Computed values

## CaAg8Al7Te16 [I-4, tetragonal]
HSEsol results
theoretical E_gap: 0.00 eV

## Cu8Ti15RuO40 [P1, triclinic]
HSE06 hybrid DFT results
remark: the magnetic order is undecided
net magnetization: 0.03 μB/atom

## cubic SnTe, elements: metals
r2SCAN meta-GGA results
energy cost of the most favourable interchange of two atoms of different species: 1.56 eV

## PtIrO4 [Cmmm, orthorhombic]
r2SCAN meta-GGA results
theoretical E_gap: 0.00 eV

## BaAg5 [P6/mmm, hexagonal]
r2SCAN meta-GGA results
mass density: 8.22 g/cc
energy relative to competing phases: -10 meV atom⁻¹
electronic DOS g(EF): 0.55 per eV per atom

## Ca3Al2O6 [R-3]
r2SCAN meta-GGA results
mean atomic volume: 13.7 Å3/atom
expt.: Ca3Al2O6 (Pm-3m): volume 13.43 Å³/atom (diffraction)

## Cu2As2O7 [C2/m]
r2SCAN meta-GGA results
mass density: 4.76 g/cc
energy relative to competing phases: 13 meV atom⁻¹
atomisation energy per atom: 4.14 eV atom⁻¹
expt.: Cu2As2O7 (monoclinic): density 4.67 g/cm³

## Mg2Sc3CrS8 [R-3m, rhombohedral]
r2SCAN meta-GGA results
mass density: 2.79 g/cc
energy relative to competing phases: 21 meV atom⁻¹
atomisation energy per atom: 4.88 eV atom⁻¹

## Nb3SbTe3 [P63/m, hexagonal]
r2SCAN meta-GGA results
K0: 68 GPa

## Y3BiO6 [R-3], V on Y's site
r2SCAN, against HSE06's band edges results
defect donor level below the conduction band edge: 2.01 eV
deepest-level depth for V: 1.83 eV
EA − EV: 2.59 eV

## Au2BiSb3 [R-3]
r2SCAN+rVV10 results
mass density: 10.42 g/cc
energy relative to competing phases: 9 meV atom⁻¹
atomisation energy per atom: 3.13 eV atom⁻¹
electronic DOS g(EF): 0.39 per eV per atom

## Au2TlSb2(40-1) surface [C2/m, monoclinic]
r2SCAN+rVV10 results
E_vac − EF: 4.35 eV

## Pd7In(112) surface [I4/mmm, tetragonal]
r2SCAN meta-GGA results
surface energy σ: 1.56 J/m2

## Ti4Cu2In5(001) surface [P2/m, monoclinic]
r2SCAN meta-GGA results
E_vac − EF: 4.20 eV

## Sc11Ga20TcO48 [F222, orthorhombic]
r2SCAN0 results
enthalpy of formation: -2.69 eV atom⁻¹

## Au4ZnIn2Sn3 [P3m1, trigonal]
r2SCAN meta-GGA results
mass density: 10.52 g/cc
energy relative to competing phases: 88 meV atom⁻¹
atomisation energy per atom: 3.08 eV atom⁻¹
electronic DOS g(EF): 0.35 per eV per atom